## SnPt2U2 (P42/mnm)
r²SCAN results
V/N: 22.6 Å^3/atom

## GdSb5O12 (R-3m)
r²SCAN results
Sb–O nearest-neighbor distance: 1.97 Å
Gd–O nearest-neighbor distance: 2.63 Å

## AgPd6Sc5 (Immm)
r²SCAN results
plasma frequency: 4.74 eV
vF,rms: 4.99 ×10⁵ m/s
resistivity–mean free path product (ρλ): 11.6 ×10⁻¹⁶ Ω m²
minimum plasma frequency: 4.54 eV
largest intraband plasma frequency: 4.86 eV
ρ0λ along the best axis: 11.1 ×10⁻¹⁶ Ω m²

## Sn2BaF6 (C2/c)
r²SCAN results
elastic constant C11: 31.2 GPa
elastic constant C12: 29.9 GPa
elastic constant C13: 16.7 GPa
elastic constant C22: 67.9 GPa
elastic constant C23: 19.7 GPa
elastic constant C33: 65.6 GPa

## In10Pb6S21 (C2/m)
r²SCAN results
mh* along c: 0.96 mₑ
b-axis hole effective mass: 1.8 mₑ
mh* normal to the bc plane: 17 mₑ

## BaCaCuGeSi2 (Fmmm)
r²SCAN results
Ca quadrupolar coupling magnitude: 0.574 MHz
position of the highest-frequency peak in the calcium NQR spectrum: 0.122 MHz
Vzz(Cu): 5.22 ×10²¹ V/m²
EFG asymmetry parameter η at the Cu site: 0.58
Cu quadrupolar coupling magnitude: 27.8 MHz
position of the highest-frequency peak in the copper NQR spectrum: 14.6 MHz

## InTl3Cs2Br6 (C2/m)
r²SCAN+rVV10 results
Vzz(Cs): -2.03 ×10²¹ V/m²
EFG asymmetry parameter η at the Cs site: 0.67
Cs quadrupolar coupling magnitude: 0.169 MHz
position of the highest-frequency peak in the cesium NQR spectrum: 0.034 MHz
Vzz(In): -2.11 ×10²¹ V/m²
EFG asymmetry parameter η at the In site: 0.19

## ReHCl6 (P-1)
HSE06 results
calculated direct gap Eg^dir: 1.36 eV

## ordered LaNiGe0.5Si0.5 (P-6m2)
r²SCAN results
ε1 at 633 nm: -0.85
imaginary part of the dielectric constant at a wavelength of 633 nm: 12

## Ga2CuNiSr2 (Ibam)
r²SCAN results
R(450 nm): 49 %
R(550 nm): 54 %
R(633 nm): 55 %
R(650 nm): 56 %

## Sr2Au3Ga4Si (P-4m2)
r²SCAN results
V/N: 21.0 Å^3/atom

## RhBa8P3Br4 (R-3m)
r²SCAN+rVV10 results
me* in the ab plane: 1.1 mₑ
effective mass of electrons along the crystallographic c axis: 0.84 mₑ

## PuTl3Na2O6 (C2/m)
r²SCAN shifted to the HSE06 gap results
RI (long-wavelength limit): 2.49
clamped-ion dielectric permittivity ε(∞): 6.19
refractive index at 589 nm: 2.76
long-wavelength Δn: 0.031
birefringence at 589 nm: 0.081
photon energy hν at the 1 per micron onset of direct absorption: 2.45 eV

## Sn13Rh4La3 (Pm-3n)
r²SCAN results
remark: metallic, and in good metals electrons carry most of the heat
B/G: 1.77
longitudinal sound velocity vL: 4.35 km s⁻¹
vt: 2.47 km s⁻¹
average sound speed v_avg: 2.74 km s⁻¹
ΘD: 285 K
κ_min: 0.63 W/m·K
experiment: Debye temperature = 173 K (polycrystal, calorimetric, T³ term of low-temperature specific heat)

## Al2Zn9Ca3 (Immm)
r²SCAN results
elastic constant C11: 135 GPa
elastic constant C12: 59.9 GPa
elastic constant C13: 20.9 GPa
elastic constant C22: 71.5 GPa
elastic constant C23: 45.5 GPa
elastic constant C33: 124 GPa

## SnPtSe4 (C2/m)
r²SCAN+rVV10 results
Pt 5d PDOS per atom integrated over occupied states: 8.4
occupied Pt 5d band center relative to the valence band maximum: -4.17 eV
Sn 5s PDOS per atom integrated over occupied states: 1.3
occupied Sn 5s band center relative to the valence band maximum: -7.88 eV
Sn 5p PDOS per atom integrated over occupied states: 2.1
Se 4p PDOS per atom integrated over occupied states: 4.4